Simulation summary

We ran r2SCAN on La3Ti2AlO9 (P4/mmm) and found that its DOS near EF (about ±0.4 eV) is 0.307 states/eV per atom. We ran PET-OMAD-S (machine-learned potential) on Rb4AgInH8 (Cmmm) and found that its min. optical phonon freq. at Γ (imag. as negative) is -454.9 cm⁻¹. When BiSb3Se6 (R3m) is calculated with r2SCAN+D3(BJ), the volume per atom is 27.5 Å³ per atom. When cubic lanthanum orthoferrite (at 6 GPa) is calculated with WC (remark: doubtful), the max. atomic spin moment ms is 2.353 Bohr magnetons. As measured, LaFeO3 (Pnma) at ambient pressure has an ordered moment of 3.77 μB (powder, for Fe, time-of-flight neutron diffraction). We ran r2SCAN on TaNbN (P4/nmm) and found that its volume per atom is 13.2 Å³ per atom. When Ta5NbC6 (Pmmm) (+3% biaxial strain in the (001) plane) is calculated with PBE, the volume per atom is 11.7 Å³ per atom. When PbBr2 (lead(II) bromide) (Cmce) (-0.5% isotropic strain within the (001) plane) is calculated with GW (G₀W₀@PBE), the calculated Eg is 3.72 eV. Measurements on unstrained PbBr2 (Pnma) find a band gap of 4.1 eV (8 K, two-photon excitation spectroscopy). We ran PBE+D3(BJ) on tetragonal silicon disulfide and found that its volume per atom is 21.3 Å³ per atom. In the lab, it shows a volume of 21.34 Å³/atom (diffraction).